WC gives Au [Im-3m, cubic] (remark: doubtful) a density of states within about 0.2 eV of the Fermi energy of 0.281 states/eV per atom.
PET-OMat-S+D3(BJ) (machine-learned potential) predicts that PbAl2ZrO6 [P4/mmm] has an atomic volume of 10.2 Å³ per atom.
GGA-PBEsol predicts that SnHfGe2O8 [I-4, tetragonal] has a calculated direct gap Eg,dir of 2.417 eV.
r²SCAN predicts that a sheet of GeSe (+1.5% biaxial strain in its plane) has a calculated band gap of 1.14 eV.
GGA-PBE predicts that Co3N4 [Fd-3m, cubic] (on the lattice of Co3O4) (remark: doubtful) has a mean distance to the closest neighbouring atom of 1.881 Å and an average N-site bond length (4 nearest neighbors) of 1.940 Å.
r²SCAN gives hexagonal WO3 [P6/mmm, hexagonal] a B0 of 194 GPa. In the lab, WO3 (P21/c) shows a bulk modulus of 27 GPa.
SCAN predicts that Zn2SeS [P-4m2] (+2% biaxial strain in the (001) plane) has an energy relative to the unstrained structure of 5.256 meV atom⁻¹ and an average in-plane stress (tensile positive) of 1.771 GPa.
GGA-PBE gives diamond cubic Si [Fd-3m] a B0 of 89 GPa. Measurements on it find a bulk modulus of 97.88 GPa (diamond).
SevenNet-l3i5 (machine-learned potential) predicts that HgGeO3 [R32] has a heat of formation of -0.91 eV/atom.
HSE06@PBE gives GeC [P3m1, trigonal] (-3% biaxial strain in the (0001) plane) a calculated direct gap Eg,dir of 4.307 eV.
PBE+D3(BJ) predicts that B2NP [P-6m2, hexagonal] has an atomic volume of 12.1 Å³ per atom.
HSE06@PBE predicts that GeSi2 [C2/m, monoclinic] has a calculated band gap of 0.93 eV.
PW91 predicts that HgTe [F-43m] has an atomic volume of 36.6 Å³ per atom. Measurements on HgTe (F-43m) find a volume of 33.70 Å³/atom (diffraction).
SevenNet-0 (machine-learned potential) predicts that cubic ZrO2 [Fm-3m, cubic] (at 4 GPa) (remark: without LO-TO splitting) has an ω_max(Γ) of 563 cm⁻¹. Experiment gives ZrO2 (monoclinic, P21/c) at ambient pressure a highest zone-centre phonon of 753 cm⁻¹ (powder, Raman spectroscopy).
r²SCAN predicts that TaNbRu6 [P4/mmm] (+1.5% uniaxial strain along [100]) has an atomic volume of 14.6 Å³ per atom.
revPBE predicts that AlKF4 [I-4m2, tetragonal] has an atomic volume of 18.7 Å³ per atom. Experiment gives AlKF4 (P4/mbm) a volume of 13.05 Å³/atom (diffraction).
GGA-PBE predicts that cubic Sr2Si [Fm-3m, cubic] has a B0 of 29 GPa.
LDA predicts that Bi2Sb2Se3Te3 [Pm, monoclinic] has an atomic volume of 29.2 Å³ per atom.
r²SCAN+rVV10 predicts that NaCl-type SnP has a density of states within about 0.2 eV of the Fermi energy of 0.314 states/eV per atom and a mean carrier speed at the Fermi energy of 13.98 10⁵ m/s.
GGA-PBEsol predicts that IrRu4 [Cm, monoclinic] (-3% uniaxial strain along [010]) has an atomic volume of 13.2 Å³ per atom.
HSE gives AlInAsSb [Pmm2, orthorhombic] (+0.5% biaxial strain in the (001) plane) a calculated direct gap Eg,dir of 0.588 eV.
LDA gives VSi2 [I4/mmm, tetragonal] a density of states within about 0.2 eV of the Fermi energy of 0.399 states/eV per atom and a mean carrier speed at the Fermi energy of 5.035 10⁵ m/s.
SCAN predicts that Na4Cr4PAs3 [Pmm2] has a density of states within about 0.4 eV of the Fermi energy of 0.407 states/eV per atom, a spin polarisation in the vicinity of the Fermi level of 4.66 % and a maximum local spin moment of 2.874 Bohr magnetons.
r²SCAN predicts that orthorhombic FeS2 (remark: without LO-TO splitting) has an ω_max(Γ) of 457 cm⁻¹. In experiments on it, the highest zone-centre phonon is 455 cm⁻¹ (Raman scattering).
LDA predicts that ordered HgS0.5Te0.5 [Pmmn, orthorhombic] has a density of states within about 0.2 eV of the Fermi energy of 0.440 states/eV per atom.
r²SCAN predicts that spinel Cr2CdO4 [Fd-3m, cubic] has a maximum local spin moment of 2.940 Bohr magnetons.
GGA-PBEsol gives NiScP [F-43m, cubic] a B0 of 143 GPa.
LDA predicts that TaNbCo4 [F-43m] has a calculated band gap of 0.00 eV.
HSE gives In2Mn2O7 [Fd-3m] (spins alternating (001) planes) a calculated direct gap Eg,dir of 2.810 eV and a maximum local spin moment of 2.967 Bohr magnetons.
GGA-PBE gives high-temperature Ir2LaSi2 (+2% uniaxial strain along [001], other dimensions held) an energy relative to the unstrained structure of 5.028 meV atom⁻¹ and a longitudinal stress in uniaxial tension (+) or compression (−) of 4.604 GPa.
GGA-PBEsol predicts that ordered SnSe1.25S0.75 [Cm, monoclinic] (+1% biaxial strain in the (010) plane) has a calculated band gap of 0.21 eV.
r²SCAN predicts that In2ClBr [P4/mmm] has a calculated band gap of 1.44 eV.